PBEsol gives the (110) surface of Ta in Im-3m (13.9 Å film) a surface energy of 2.60 J/m². When Ta (bcc, Im-3m) is measured, the mean surface energy is 2.9 J/m² (value for 0 K).
r2SCAN gives P substituting for S in Mg2Zn2SSe3 in P3m1 (1 in 4) (remark: doubtful: the moment doesn't fit the electron count, so bands are partly filled on this k-mesh) a net spin moment of the cell of 0.779 μB and a largest spin moment on one atom of 0.237 μB.
PBEsol gives a neutral Ti vacancy in HfTi3N4 in Pm-3m (32-atom cell) a density of states within about 0.4 eV of the Fermi level of 0.401 states/eV per atom.
r2SCAN gives Al2InGaO6 in R3 a hole mass (harmonic mean over directions) of 1.679 m_e and a highest zone-centre vibration of the computed cell of 713.4 cm⁻¹.
PET-OMat-S (machine-learned potential) predicts that Ni3 Pt1 Si4 in Pm, #6 has an energy of formation of -0.51 eV per atom.
MACE-MPA-0 (machine-learned potential) predicts that Ag2 In3 in P-3m1, #164 has a lowest optical phonon at the zone centre (negative if imaginary) of 47.72 cm⁻¹.
PBEsol gives the (001) surface of argutite (GeO2) (4.3 Å thick) an ionization potential of 6.88 eV.
LDA predicts that a (111)-oriented C surface in Fd-3m, #227 (8.2 Å film with H-terminated surfaces) has a calculated band gap of 2.85 eV. Experiment gives bulk C (diamond, Fd-3m) a band gap of 5.5 eV.
r2SCAN predicts that a neutral N vacancy defect (VN) (next to 3 Al and 3 Y) in Al1 In1 N3 Y1 in P3m1, #156 (supercell size: 24 atoms, reference: pure elements) (remark: doubtful: it includes the strain energy of another functional's geometry) has a defect formation energy of 4.35 eV.
Stillinger-Weber (force field) gives sphalerite-type CdSe a shear modulus (Hill average) of 31.25 GPa, a Young's modulus (Hill average) of 78.48 GPa, an elastic constant C11 of 87.50 GPa, an elastic constant C12 of 36.53 GPa, an elastic constant C44 of 35.82 GPa and a Poisson's ratio (Hill average) of 0.256. Experimentally, CdSe (F-43m) has a Young's modulus of 53 GPa (film, on GaSb (211)B substrate, nanoindentation). Experimentally, CdSe (P63mc) has a shear modulus of 15.29 GPa (polycrystal, 295 K, from pulse-echo speeds of sound) and a Poisson's ratio of 0.37.
TPSS gives a (111)-oriented Fe1 H6 Sr2 surface in Fm-3m, #225 (4.3 Å thick) (remark: doubtful) a calculated smallest direct gap of 1.363 eV.
r2SCAN gives Y4Hf3SnO14 in R-3m a mean electron mass of 0.69 electron masses.
PBE gives a neutral interstitial C atom (C_i) in alpha-Fe (supercell size: 32 atoms, reference: pure elements) (remark: doubtful) a defect formation energy of 0.75 eV.
PET-OMat-S (machine-learned potential) predicts that a Sb substitutional on Ta (SbTa) in Hf3 Se7 Ta1 Te1 in P3m1, #156 (substituted fraction x = 1/4) (remark: doubtful: it includes the strain energy of another functional's geometry) has a substitution energy of 1.24 eV.
LDA gives SiGeN2O in Cc (remark: doubtful: it includes the strain energy of another functional's geometry) an energy of mixing from Ge2N2O and Si2N2O in the Cmc21 structure of 0.275 meV/atom.
r2SCAN gives a (11-20) film of Bi (about 14 Å thick, with As for the outermost Bi) a work function of 4.63 eV.
HSE06 gives a free-standing 2D crystal of ordered InSbTe0.5Se2.5 (remark: doubtful: it includes the strain energy of another functional's geometry) an energy of mixing from InSbTe3 and InSbSe3 as such sheets of 21.00 meV/atom.
PBE+U gives a Sn substitutional on Cr (SnCr) in B1 Cr1 O3 in R-3c, #167 (substituted fraction x = 1/8) a calculated widest gap near the Fermi level of 2.327 eV and a calculated gap between filled and empty levels of 0.000 eV.
PBE predicts that C3 Hf2 Zr1 in Immm, #71 has an energy of formation of -0.97 eV per atom.
AM05 gives a neutral N vacancy (site 2 of 4) in GeSi2N4 in P21/m (28-atom cell, from the pure elements) (remark: doubtful: it includes the strain energy of another functional's geometry) a defect formation energy of 3.35 eV.
PBE+D3(BJ) predicts that an I substitutional on Se (ISe) (site 3 of 3) in ordered SnS1.25Se0.75 in Pm, #6 (substituted fraction x = 1/6) has a calculated widest gap near the Fermi level of 0.605 eV and a calculated gap between filled and empty levels of 0.000 eV. When undoped SnS1.25Se0.75 (alloy, P-3m1) is measured, the optical gap is 1.71 eV (300 K, piezoreflectance).
HSE06@PBE gives a F substitutional on O (FO) in I1 Na1 O4 in C2/c, #15 (substituted fraction x = 1/16) a calculated gap between filled and empty levels of 1.535 eV, a net spin moment of the cell of 1 μB and a largest spin moment on one atom of 0.153 μB.
PBEsol gives a neutral Pt-on-Al antisite (11-fold site) in Pt2Al3 in P-3m1 (under -0.8% of biaxial strain in the (0001) plane, 45-atom cell) a mean outward shift of the defect site's first shell of neighbours of -0.010 Å and a largest shift of a host atom of 0.234 Å.
PBEsol predicts that a neutral Na-on-Li antisite in NaLiAl2O4 in C2/m (32-atom cell) has a mean outward shift of the defect site's first shell of neighbours of 0.041 Å and a largest shift of a host atom of 0.065 Å.
PBE predicts that a (001)-oriented pyrite-type PdF2 surface (10.5 Å thick) (remark: doubtful: it includes the strain energy of another functional's geometry) has a surface energy of -0.50 J/m².
r2SCAN predicts that the (010) surface of demicheleite-(I) (BiSI) (6.2 Å thick) has a mean distance to the nearest neighbour of 2.704 Å, a distance between the film's outermost nuclei of 4.261 Å and a shortest distance between two atoms of 2.396 Å.
HSE06@PBE gives a (100)-oriented Bi1 K1 Mg1 surface in P4/nmm, #129 (9.7 Å thick) an electron affinity of 2.71 eV.
PBEsol+D3(BJ) gives a (11-20)-oriented ordered AlAs0.5Sb0.5 surface in R3m, #160 (8.5 Å thick) (remark: doubtful: it includes the strain energy of another functional's geometry) a surface energy of 0.87 J/m².
r2SCAN predicts that ordered Hf0.5Ti0.5S2 in P2/m, #10 has a hole mass (harmonic mean over directions) of 0.637 m_e.
LDA gives TiGe2SiO8 in Pmmn a mean electron mass of 1.04 electron masses.
PBE predicts that Ga substituting for Si in Ta2Si in I4/mcm (1 in 8) has a substitution energy of 1.00 eV.
PBE predicts that As1 I2 Sr2 Tl1 in P-6m2, #187 (ε_biaxial = +0.75%, strain plane (0001) in the ordered-cell basis) has a calculated widest gap near the Fermi level of 0.364 eV and a calculated gap between filled and empty levels of 0.364 eV.